{"formula": "In2Mn2N3Cl3", "sg": "P-6m2", "xc": "LDA", "remark": "doubtful: it includes the strain energy of another functional's geometry", "formation enthalpy [eV per atom]": -0.32}
{"formula": "ZnO (zinc monoxide)", "sg": "P42/mmc", "xc": "LDA", "average volume per atom [Å³/atom]": 11.5, "experimental value": "ZnO (P63mc): volume 11.80 Å³/atom (diffraction)"}
{"formula": "ScAl3C3", "sg": "P63/mmc", "xc": "r²SCAN", "average volume per atom [Å³/atom]": 11.6, "experimental value": "volume 11.68 Å³/atom (diffraction)"}
{"formula": "AuInZr2O6", "sg": "Pmm2", "xc": "GGA-PBEsol", "computed minimum direct band gap [eV]": 1.133}
{"formula": "NaSr3BiO6", "sg": "R-3c", "case": "-1.2% uniaxial strain parallel to [1-100]", "xc": "GGA-PBE", "electron band mass [mₑ]": 0.45}
{"formula": "Pb3SeO6", "sg": "Cmcm", "case": "at a pressure of 6 GPa", "xc": "rVV10", "average volume per atom [Å³/atom]": 17.0}
{"formula": "cubic LaFeO3", "sg": "Pm-3m", "xc": "LAK", "net spin moment [μ_B/atom]": 0.97, "experimental value": "LaFeO3 (orthorhombic perovskite, Pnma): saturation moment per atom 0.0088 μB (single crystal, in a saturating field, weak ferromagnetic moment of canted antiferromagnet)"}
{"formula": "NiCoPtAl3", "sg": "P4mm", "xc": "r²SCAN", "electronic density of states near the Fermi level (within about 0.2 eV) [states/eV per atom]": 0.449}
{"formula": "tetragonal potassium hexabromostannate(IV)", "case": "ε_biax = -1.2% in the (001) plane", "xc": "PBE0@PBE", "computed minimum direct band gap [eV]": 3.353}
{"formula": "WCr3O8", "sg": "Pm", "case": "-0.5% biaxial strain in the (001) plane", "xc": "MACE-MPA-0 (machine-learned potential)", "elastic strain energy [meV/atom]": 0.332, "average in-plane normal stress (+ tensile, − compressive) [GPa]": -0.920}
{"formula": "cubic perovskite lanthanum aluminium oxide", "xc": "GGA-PBEsol", "energy relative to the Cmcm phase [meV/atom]": -76.81}
{"formula": "Mg3Cd", "sg": "Pm-3m", "case": "+1.6% uniaxial strain parallel to [001]", "xc": "CHGNet 0.3.0 (machine-learned potential)", "remark": "without LO-TO splitting", "highest Γ-point phonon frequency [cm-1]": 186}